PBEsol predicts that substitutional Sb on the S site (next to 3 Hf) in a sheet of Hf2ZrS6 (1-in-18 replacement) has an E_vac − E_F of 5.6 eV.
PBE+SOC predicts that a (001) slab of fcc platinum (3.9 Å thick) has an E_vac − E_F of 5.7 eV. In experiments on Pt (fcc, Fm-3m), the work function is 5.5 eV (polycrystal).
RPBE gives a (100) slab of monoclinic W2MoSi6 in C2/m (15.6 Å thick) an E_vac − E_F of 4.3 eV.
PBE predicts that the (010) surface of MoP2 in Cmc21 (16.7 Å film) has an E_vac − E_F of 4.9 eV.
PBEsol gives substitutional Sb on the Sn site in a sheet of TiSnSe4 (with 16.7% antimony) an E_vac − E_F of 5.7 eV.
PBEsol predicts that a neutral Hf vacancy in a sheet of HfZrO3Te (24-atom cell) (remark: doubtful) has an E_vac − E_F of 5.2 eV.
rev-vdW-DF2 gives substitutional As on the Se site (next to 3 Sb) in a sheet of GeSb2Se4 (in-plane strain ε_xx = ε_yy = +2.4%, 25% As) (remark: doubtful) an E_vac − E_F of 6.0 eV.
PBEsol predicts that the (010) surface of Nb2As3P in Cm (5.0 Å film) has an E_vac − E_F of 4.4 eV.
PBE gives a (100) slab of orthorhombic W2FeB2 in Immm (9.5 Å thick) (remark: doubtful) an E_vac − E_F of 4.7 eV.
PBEsol predicts that a (010) slab of orthorhombic ZrTiNbN3 in Imm2 (8.9 Å thick) has an E_vac − E_F of 2.7 eV.
PBEsol predicts that a (10-10) slab of hexagonal gold monosulfide (AuS) in P6_3mc (13.2 Å thick) has an E_vac − E_F of 5.7 eV.
PBE gives a (100) slab of tetragonal Cu2TlSe2 in I4/mmm (3.8 Å thick) an E_vac − E_F of 4.9 eV.
PBE gives a (100) slab of tetragonal AgCuIn4 in I422 (6.9 Å thick) an E_vac − E_F of 4.0 eV.
optB88-vdW predicts that a (010) slab of monoclinic ZrTiSi4 in P2_1/m (7.3 Å thick) has an E_vac − E_F of 4.3 eV.
PBE predicts that a (001) slab of tetragonal rutile vanadium dioxide (7.0 Å thick) has an E_vac − E_F of 4.7 eV. Experimentally, VO2 (P21/c) has a work function of 4.81 eV.
r2SCAN gives a (110) slab of cubic molybdenum (Mo) in Im-3m (4.4 Å thick) an E_vac − E_F of 4.4 eV. Measurements on it find a work function of 4.95 eV ((110) face).
PBE gives a (010) slab of orthorhombic tungsten diphosphide (WP2) in Cmc2_1 (5.6 Å thick) an E_vac − E_F of 5.1 eV.
LDA predicts that the (001) surface of C54 TiSi2 in Fddd (6.4 Å film) has an E_vac − E_F of 4.0 eV. Measurements on TiSi2 (Fddd) find a work function of 3.95 eV.
PBE gives a (010) slab of orthorhombic RuRhCoAl3 in Amm2 (10.3 Å thick) an E_vac − E_F of 4.6 eV.
PBE gives a (110)-oriented film of MnSb4 (t ≈ 8 Å, outermost Sb atoms replaced with Bi) an E_vac − E_F of 4.3 eV.
vdW-DF-cx gives a (100) slab of orthorhombic PtPdSi2 in Pmn2_1 (3.6 Å thick) an E_vac − E_F of 4.9 eV.
LDA gives a (10-10) slab of rhombohedral MgPdO2 in R-3m (4.4 Å thick) an E_vac − E_F of 5.1 eV.
PBEsol predicts that the (11-20) surface of MoP in P-6m2 (8.0 Å film) has an E_vac − E_F of 4.6 eV.
r2SCAN predicts that a (110) slab of tetragonal cadmium (Cd) in I4/mmm (13.6 Å thick) has an E_vac − E_F of 3.9 eV. In experiments on Cd (P63/mmc), the work function is 4.1 eV (average value).